Calculated properties

rigid-ion Morse (force field) run on cuprite Cu2O, +2.4% biaxial strain in the (111) plane finished: cell volume per atom = 13 Å³ per atom [expt.: unstrained Cu2O (Pn-3m): volume = 12.97 Å³/atom (diffraction)]
AM05 run on ordered Hf0.5Zr0.5O2 (R-3m), at 4.5 GPa finished: cell volume per atom = 11 Å³ per atom
MACE-MPA-0 (machine-learned potential) run on Sn2Ag3Cu3 (P4mm), -3% biaxial strain in the (001) plane finished: cell volume per atom = 17 Å³ per atom
PBE+D3(BJ) run on ordered NbMoSe2.5Te1.5 (Pm) finished: cell volume per atom = 22 Å³ per atom